| formula | space group | measured | functional | atomic volume [Å3/atom] |
|---|---|---|---|---|
| MoTe2 | P21/m | MoTe2 (P63/mmc): volume = 24.96 Å³/atom (diffraction) | r2SCAN+rVV10 | 26.1 |
| HfBrCl | #160 | - | HSE06+D3 | 21.4 |